We ran PET-OMat-S (machine-learned potential) on Ni3Zn3Ge2 in Pm (+1.5% biaxial strain in the (001) plane) and found that its volume is 13 Å³/atom.
We ran PET-OMAD-S (machine-learned potential) on cubic germanium monotelluride and found that its bulk modulus is 53 GPa. Experimentally, GeTe (R3m) has a bulk modulus of 36.7 GPa (resonant ultrasound spectroscopy at room temperature).
When HfTiZr2O8 in I-42m (+1.5% biaxial strain in the (001) plane) is calculated with GGA-PBEsol, the energy relative to the unstrained cell is 7.561 meV/atom and the mean in-plane stress, positive in tension is 7.296 GPa.
We ran PBEsol+D3(BJ) on ordered AlP0.6As0.4 in I-4m2 and found that its volume is 21 Å³/atom.
We ran rev-vdW-DF2 on Ge2InGaTe5 in P3m1 (+1% biaxial strain in the (0001) plane) and found that its energy relative to the unstrained cell is 1.314 meV/atom and its mean in-plane stress, positive in tension is 0.675 GPa.
When B3N2As in P3m1 is calculated with GGA-PBEsol, the density of states within about 0.2 eV of the Fermi level is 0.104 states/eV per atom.
We ran PET-OMat-S (machine-learned potential) on MoHfN2 in P-3m1 ((0001) plane strained biaxially by -1.5%) and found that its energy relative to the unstrained cell is 5.110 meV/atom and its mean in-plane stress, positive in tension is -5.068 GPa.
We ran PET-OMat-S (machine-learned potential) on LiAg2Al in Fm-3m and found that its shear modulus (Hill average) is 34.45 GPa, its Young's modulus (Hill average) is 88.98 GPa, its elastic constant C11 is 94.05 GPa, its elastic constant C12 is 59.64 GPa, its elastic constant C44 is 54.66 GPa and its Poisson's ratio (Hill average) is 0.291.
When Sn3Ti2S5Se5 in P3m1 ((0001) plane strained biaxially by +1.5%) is calculated with PBE+D3(BJ), the lattice constant a is 3.699 Å, the lattice constant c is 28.87 Å, the density is 4.889 g/cm³, the mean distance to the nearest neighbour is 2.589 Å, the shortest distance from S to its first shell of neighbours is 2.456 Å and the longest distance from S to its first shell of neighbours is 2.597 Å.
We ran GGA-PBE on ordered Hf1.5Zr1.5AlN in Amm2 and found that its density of states within about 0.2 eV of the Fermi level is 0.517 states/eV per atom.
When Ge5Si9 in Cm is calculated with GFN1-xTB (tight binding), the calculated band gap is 0.3 eV.
When In2Ga2PSb3 in P3m1 is calculated with PET-OMAD-S (machine-learned potential), the formation energy is -0.1 eV/atom.
When ZrSiC2 in P3m1 is calculated with GGA-PBE (remark: without LO-TO splitting), the highest zone-center phonon is 828 cm-1.
We ran GGA-PBE on ordered Hg2Sn0.5Ge0.5Se4 in C2 (uniaxial strain ε = +2.4% along [010]) and found that its longest distance from Sn to its first shell of neighbours is 2.586 Å and its mean transverse strain is -0.611 %.
When PbCdSSe in R3m (fixed MgPbSSe cell) is calculated with PBE0, the calculated band gap is 1.7 eV.
We ran EAM (force field) on Mg2Cu in Fddd (-2% uniaxial strain along [010]) (remark: doubtful: it relaxed to a cell whose proportions differ from the given one's by over 8%) and found that its volume is 19 Å³/atom. When unstrained Mg2Cu (Fddd) is measured, the volume is 18.22 Å³/atom (diffraction).